compound  space group  system  theory  remark  result  experimental value
Nb2PbBaO6  #123  -  DFT-r2SCAN  -  cell volume per atom 13.6 Å³ per atom  -
MoW2NbTe8  #25  -  rev-vdW-DF2  -  cell volume per atom 25.9 Å³ per atom  -
Fe2Co2PtNi  P4mm  -  EAM (force field)  without LO-TO splitting  ω_max(Γ) 293 cm^-1  -
IrCoNi2Si8  P2/m  -  MS2  -  cell volume per atom 13.4 Å³ per atom  -
Pt4LuP2  #136  -  SCAN  doubtful: it includes the strain energy of another functional's geometry  ΔEf -0.87 eV per atom  -
Cu2NF  #115  -1.5% biaxial strain in the (001) plane  DFT-PBE  -  mean density of states in a window of roughly ±0.2 eV centred on EF 0.332 states/eV per atom; mean Fermi speed 3.396 10⁵ m/s; strain energy 2.651 meV/atom; average in-plane stress (σxx + σyy)/2 (tensile > 0) -2.099 GPa  -
InAgCs2Cl6 double perovskite  #225  +3% biaxial strain in the (001) plane  DFT-PBE  -  cell volume per atom 31.4 Å³ per atom  unstrained InAgCs2Cl6 (Fm-3m): volume 28.68 Å³/atom (213 K, diffraction)
MoZrHf2C4  #12  -  DFT (LDA)  -  computed energy gap 0.00 eV  -